Computed values

SrCu2As2 (space group I4/mmm) was studied in DFT-PBEsol, where its lattice constant a equals 4.142 Å, its c lattice constant equals 10.78 Å, its mass per unit volume equals 6.546 g cm⁻³, its average distance from each atom to its closest neighbor equals 2.608 Å and its minimum nearest-neighbour distance equals 2.450 Å. In experiments on SrCu2As2 (I4/mmm), a = 4.272, c = 10.2 Å (ThCr2Si2-type tetragonal, 300 K, powder XRD). Within DFT (r2SCAN), Sn₃HfO₈ (space group #65) is found to have a lattice constant a of 6.753 Å, a unit-cell edge length b of 6.774 Å and a c lattice constant of 6.418 Å. Al substituting for Ge in HfGeO4 (space group Cmmm) (1 in 4) was studied in DFT-PBE, where its lattice constant a equals 6.567 Å, its unit-cell edge length b equals 6.700 Å, its c lattice constant equals 3.085 Å, its average distance from the impurity site to the 6 nearest atoms equals 1.975 Å and its lattice volume change on a per-atom basis equals -0.032 %. A bismuth substitutional on tin (Bi_Sn) (6-fold site) in Sn₃Pt₂ (space group #194) (16.7% Bi doping) was studied in DFT-PBEsol, where its lattice constant a equals 4.421 Å, its c lattice constant equals 12.98 Å, its average distance from the impurity site to the 6 nearest atoms equals 2.932 Å and its lattice volume change on a per-atom basis equals 2.785 %. A selenium substitutional on phosphorus (Se_P) (next to 1 Al and 3 Ga) in Ga₄InAlP₄As₂ (space group #8) (substituted fraction x = 1/12) was studied in DFT-PBEsol, where its lattice constant a equals 6.871 Å, its unit-cell edge length b equals 11.89 Å, its c lattice constant equals 6.851 Å, its average distance from the impurity site to the 4 nearest atoms equals 2.558 Å and its lattice volume change on a per-atom basis equals 1.165 %. Within DFT-PBEsol, Zn₂CdSe₃ (space group #186) is found to have a lattice constant a of 4.070 Å and a c lattice constant of 20.24 Å. Bi₂Ni₂TiMg (space group #160) was studied in DFT-PBEsol, where its lattice constant a equals 4.293 Å, its c lattice constant equals 21.14 Å, its mass per unit volume equals 8.970 g cm⁻³, its average distance from each atom to its closest neighbor equals 2.572 Å and its minimum nearest-neighbour distance equals 2.489 Å. Within DFT-PBEsol, a sulfur substitutional on arsenic (S_As) (next to 4 Al) in Al₂Ga₂InAs₅ (space group #160) (substituted fraction x = 1/20) is found to have a lattice constant a of 4.080 Å, a c lattice constant of 49.42 Å, an average distance from the impurity site to the 4 nearest atoms of 2.475 Å and a lattice volume change on a per-atom basis of -0.163 %. Mo₂Nb₂SSe₇ (space group #156) was studied in PBE+D3(BJ), where its lattice constant a equals 3.335 Å and its c lattice constant equals 25.05 Å. millerite (NiS) was studied in DFT (r2SCAN), where its lattice constant a equals 9.505 Å and its c lattice constant equals 3.124 Å. In the lab, NiS (R3m) shows a = 9.612 Å (millerite). Within DFT-PBE, Ni₂CoSi₆ (space group #164) is found to have a lattice constant a of 3.828 Å, a c lattice constant of 9.353 Å, a mass per unit volume of 4.825 g cm⁻³, an average distance from each atom to its closest neighbor of 2.320 Å and a minimum nearest-neighbour distance of 2.292 Å. Within DFT-PBEsol, TiHf₂C₃ (space group #164) is found to have a lattice constant a of 3.201 Å, a c lattice constant of 7.803 Å, a mass per unit volume of 10.57 g cm⁻³, an average distance from each atom to its closest neighbor of 2.248 Å and a minimum nearest-neighbour distance of 2.210 Å. A bromine substitutional on sulfur (Br_S) (site 3 of 3) in ZrS₃ (space group #11) (+2% biaxial strain in the (001) plane, 1/24 doping) was studied in rVV10, where its lattice constant a equals 5.290 Å, its unit-cell edge length b equals 3.746 Å, its c lattice constant equals 8.979 Å, its ⟨dNN⟩ at the dopant site equals 2.719 Å and its lattice volume change on a per-atom basis equals 0.482 %. A titanium substitutional on scandium (Ti_Sc) in C15 Ir₂Sc (substituted fraction x = 1/8) was studied in DFT-PBEsol, where its lattice constant a equals 7.314 Å, its average distance from the impurity site to the 16 nearest atoms equals 3.038 Å and its lattice volume change on a per-atom basis equals -0.622 %. Within DFT-PBEsol, Rh₃YB (space group #166) is found to have a lattice constant a of 5.869 Å and a c lattice constant of 7.185 Å. A nitrogen substitutional on oxygen (N_O) (3-fold site) in M'-TaYO₄ (space group #13) (3.12% N doping) was studied in DFT-PBE, where its lattice constant a equals 5.150 Å, its unit-cell edge length b equals 5.547 Å, its c lattice constant equals 5.337 Å, its ⟨dNN⟩ at the dopant site equals 1.952 Å and its lattice volume change on a per-atom basis equals 0.445 %. Within DFT-PBE, Si₂GeSn (space group #115) is found to have a lattice constant a of 4.122 Å and a c lattice constant of 5.860 Å. A niobium substitutional on molybdenum (Nb_Mo) in MoP₂ (space group #194) (substituted fraction x = 1/8) was studied in DFT-PBE, where its lattice constant a equals 3.365 Å, its c lattice constant equals 10.20 Å, its average distance from the impurity site to the 6 nearest atoms equals 2.467 Å and its lattice volume change on a per-atom basis equals 0.562 %. A nitrogen substitutional on phosphorus (N_P) (next to 2 Al and 2 Ga) in AlGa₂PAs₂ (space group #6) (substituted fraction x = 1/4) was studied in DFT-PBEsol, where its lattice constant a equals 6.757 Å, its unit-cell edge length b equals 3.892 Å, its c lattice constant equals 9.547 Å, its average distance from the impurity site to the 4 nearest atoms equals 2.064 Å and its lattice volume change on a per-atom basis equals -4.482 %. Within DFT-PBEsol, a selenium substitutional on nitrogen (Se_N) (next to 6 Nb) in Nb₂TaN₃ (space group #187) (substituted fraction x = 1/12) is found to have a lattice constant a of 2.979 Å, a c lattice constant of 8.747 Å, an average distance from the impurity site to the 6 nearest atoms of 2.383 Å and a lattice volume change on a per-atom basis of 5.201 %. Within DFT-PBEsol, a bismuth substitutional on cadmium (Bi_Cd) in CdCu₂SiSe₄ (space group #82) (substituted fraction x = 1/4) is found to have a lattice constant a of 5.646 Å, a c lattice constant of 11.38 Å, an average distance from the impurity site to the 4 nearest atoms of 2.818 Å and a lattice volume change on a per-atom basis of 2.500 %. Within DFT-PBE, Si substituting for In in zinc-blende InAs (space group F-43m) (3.7% Si) is found to have a lattice constant a of 6.174 Å, an average distance from the impurity site to the 4 nearest atoms of 2.465 Å and a lattice volume change on a per-atom basis of -0.607 %. Within DFT (r2SCAN), an arsenic substitutional on germanium (As_Ge) in A15 Nb₃Ge (substituted fraction x = 1/8) is found to have a lattice constant a of 5.142 Å, an average distance from the impurity site to the 12 nearest atoms of 2.867 Å and a lattice volume change on a per-atom basis of -0.147 %. Within DFT-PBE, InGaAl2P4 (space group P-4m2) is found to have a lattice constant a of 3.968 Å and a c lattice constant of 11.26 Å. SnGe₇Si₄ (space group #156) was studied in DFT (r2SCAN), where its lattice constant a equals 3.987 Å and its c lattice constant equals 19.81 Å. Within DFT-PBE, HfZrO4 (space group Pc) is found to have a lattice constant a of 5.164 Å, a unit-cell edge length b of 5.216 Å, a c lattice constant of 5.353 Å, a mass per unit volume of 7.796 g cm⁻³, an average distance from each atom to its closest neighbor of 2.085 Å and a cell angle beta (conventional cell) of 99.61 deg. A bromine substitutional on selenium (Br_Se) (site 1 of 2) in Bi₃Te₂Se (space group #156) (substituted fraction x = 1/6) was studied in PBE+D3(BJ), where its lattice constant a equals 4.399 Å, its c lattice constant equals 23.21 Å, its average distance from the impurity site to the 3 nearest atoms equals 3.098 Å and its lattice volume change on a per-atom basis equals 1.550 %. Within DFT-PBE, a lead substitutional on silver (Pb_Ag) in AgIrLa₂Sb₂ (space group #160) (substituted fraction x = 1/4) is found to have a lattice constant a of 4.740 Å, a c lattice constant of 26.71 Å, an average distance from the impurity site to the 8 nearest atoms of 3.266 Å and a lattice volume change on a per-atom basis of 3.218 %. Within DFT-PBE, SnNa₄S₄ (space group #114) is found to have a lattice constant a of 7.940 Å, a c lattice constant of 6.996 Å, a mass per unit volume of 2.552 g cm⁻³, an average distance from each atom to its closest neighbor of 2.601 Å and a minimum nearest-neighbour distance of 2.429 Å. As measured, it has a = 7.847, c = 6.958 Å (powder X-ray diffraction) and a density of 2.64 g/cm³ (tetragonal). Within DFT-PBEsol, ZnCdTe₂ (space group #156) is found to have a lattice constant a of 4.420 Å and a c lattice constant of 21.98 Å. 2H-ScCuO₂ was studied in DFT-PBEsol, where its lattice constant a equals 3.207 Å, its c lattice constant equals 11.32 Å, its mass per unit volume equals 4.627 g cm⁻³, its average distance from each atom to its closest neighbor equals 1.890 Å and its minimum nearest-neighbour distance equals 1.817 Å. Experimentally, it has a = 3.217, c = 11.405 Å (200 K, diffraction). Ga substituting for Al in Ti2RuAl (space group P4/mmm) (25% Ga) was studied in DFT-PBEsol (remark: doubtful: differences from other cells or methods may come from unequal k-meshes, smearings or other settings), where its lattice constant a equals 4.215 Å and its c lattice constant equals 3.321 Å.